[r²SCAN] ordered Sn₀.₆Ge₀.₂Si₀.₂ (space group R3m), +1.8% shear deformation between [11̄00] and [0001]: mean nearest-neighbor separation = 2.603 angstrom, distance from silicon to the closest atom in its first coordination shell = 2.405 angstrom, longest Si bond length in the first coordination shell = 2.658 angstrom
[GGA-PBEsol] ordered BaAs₂.₂₅P₀.₇₅ (space group P1): me* = 0.60 m_0
[r²SCAN] Mg₅HgO₆ (space group Amm2): heat of formation = -2.4 eV atom⁻¹
[PET-OMat-S+D3(BJ) (machine-learned potential)] AlGeTe (space group R3̄m): heat of formation = -0.2 eV atom⁻¹
[GGA-PBEsol] Mg₂Ge₂PN₃ (space group C2): mean atomic volume = 14 Å³ per atom
[optPBE-vdW] BaPb₂S₃ (space group Immm): theoretical energy gap = 1.7 eV
[r²SCAN] LaPt₂Si₂ (space group I4/mmm): mean atomic volume = 18 Å³ per atom
[GGA-PBEsol] CaHfPt₂ (space group P4/mmm), constrained to the CaHfNi₂ lattice: density of states N(E) averaged over approximately EF ± 0.2 eV = 0.488 states/eV per atom, mean carrier speed at the Fermi energy = 6.475 10⁵ m/s, polarization-averaged intraband plasma energy = 6.047 eV, Drude ħω_p (ab-plane component) = 6.152 eV, Drude ħω_p (c-axis component) = 5.832 eV, product of resistivity and electron mean free path, averaged over directions = 10.09 10⁻¹⁶ Ω m²
[HSE] CdB (space group R-3m): density of states N(E) averaged over approximately EF ± 0.2 eV = 0.204 states/eV per atom, mean carrier speed at the Fermi energy = 10.37 10⁵ m/s
[r²SCAN] NdInOSe₂ (space group P4/nmm), under an applied pressure of 1.5 GPa: density of states N(E) averaged over approximately EF ± 0.2 eV = 0.895 states/eV per atom, spin polarisation of the electronic states near the Fermi level = 97.03 %, maximum site-projected spin moment = 2.721 Bohr magnetons
[HSE] Ag₂CdSiSe₃Te (space group Cm), ε_biax = -3% in the (100) plane: unit-cell parameter a = 8.571 angstrom, unit cell dimension b = 8.094 angstrom, unit-cell parameter c = 7.207 angstrom, density ρ = 5.669 g cm⁻³, mean nearest-neighbor separation = 2.438 angstrom, distance from silver to the closest atom in its first coordination shell = 2.604 angstrom
[PET-OMAD-S (machine-learned potential)] AuGaS2 (space group R-3m): shear modulus (VRH average) = 19.06 GPa, Hill-averaged Young's modulus = 52.78 GPa, single-crystal elastic constant C11 = 91.54 GPa, single-crystal elastic constant C12 = 39.48 GPa, single-crystal elastic constant C13 = 52.08 GPa, single-crystal elastic constant C33 = 319.6 GPa
[MACE-MPA-0 (machine-learned potential)] NiSn₄ (space group I4/mmm), +2.4% biaxial strain parallel to (001), zero out-of-plane strain (remark: without LO-TO splitting): highest phonon wavenumber at q = 0 (without LO–TO splitting) = 153 1/cm
[HSE] PbSi₆C (space group P3m1) (remark: without LO-TO splitting): highest phonon wavenumber at q = 0 (without LO–TO splitting) = 664 1/cm
[LDA] NaLiAgSb (space group F-43m): wavenumber of the lowest-lying optical phonon at the Brillouin zone centre (negative if imaginary) = 107.7 1/cm
[GGA-PBEsol] VFe₃ (space group Pm3̄m) (remark: doubtful): mean atomic volume = 11 Å³ per atom
[PET-OMat-S (machine-learned potential)] La₂Co₃Ge (space group R3̄m), constrained to the La₂Rh₃Ge lattice: wavenumber of the lowest-lying optical phonon at the Brillouin zone centre (negative if imaginary) = -47.17 1/cm
[SCAN+rVV10] Lu2Ge2O7 (space group C2/m): mean atomic volume = 13 Å³ per atom; vs measured: Lu2Ge2O7 (P41212): volume 12.43 Å³/atom (diffraction)
[HSE] MgYCu₃Ag (space group R3m): heat of formation = -0.2 eV atom⁻¹
[GGA-PBEsol] KYRuH₆ (space group F4̄3m): mean atomic volume = 10 Å³ per atom
[PET-OMat-S (machine-learned potential)] Nb₃CrC₄ (space group Pm3̄m), +2% biaxial strain parallel to (001), zero out-of-plane strain: strain energy Es = 17.61 meV/atom, direction-averaged in-plane stress σip (positive for tension) = 11.89 GPa
[rev-vdW-DF2] Li₂ZnGeS₄ (space group I4̄2m), constrained to the Li₂ZnGeSe₄ lattice: theoretical direct gap Eg,dir = 1.503 eV; vs measured: unstrained Li2ZnGeS4 (β, monoclinic, Pc): band gap 3.49 eV
[LAK] W₂TiB₂ (space group P4/mbm): heat of formation = -0.6 eV atom⁻¹
[GGA-PBEsol] Ca₂AuSb (space group P4/mmm): Debye temperature from elastic wave velocities = 206.9 K
[GGA-PBEsol] MgCdHgTe₃ (space group Imm2): mean atomic volume = 34 Å³ per atom
[r²SCAN] Mg₂CdZnS₄ (space group I4̄2m) (remark: doubtful): c-axis phonon thermal conductivity κph at room temperature = 7.937 W m⁻¹ K⁻¹
[GGA-PBEsol] K2BiIO6 (space group Fm-3m): isotropic aggregate VP = 5.820 km s⁻¹, polycrystalline transverse sound velocity = 3.238 km s⁻¹, Debye temperature from elastic wave velocities = 438.4 K
[r²SCAN] SrLu₂S₄ (space group Fd3̄m): me* = 0.51 m_0
[GGA-PBEsol] ordered Hf₀.₅Ti₀.₅Fe₅ (space group C2/m) (remark: doubtful: it relaxed to a cell whose proportions differ from the given one's by over 8%): heat of formation = -0.1 eV atom⁻¹
[HSE] Mg₂GeZnO₄ (space group Pmm2): theoretical direct gap Eg,dir = 3.490 eV
[r²SCAN] A15-type V₃Ge: mean atomic volume = 13 Å³ per atom; vs measured: volume 13.61 Å³/atom (diffraction)
[AM05] Au₃AgCu₂ (space group P4/mmm) (remark: doubtful: it includes the strain energy of another functional's geometry): heat of formation = 0.0 eV atom⁻¹